Calculated properties

compound & space group & functional & result & lab value \\
\hline
cubic CdS & F$\bar{4}$3m & DFT (PBE) & mean atomic volume 26.2 Å3/atom & volume = 24.81 Å³/atom (diffraction) \\
In$_2$B$_2$N$_3$As & Cm & DFT (PBE) & ⟨d⟩ from the As site to its 3 NNs 2.150 Å & - \\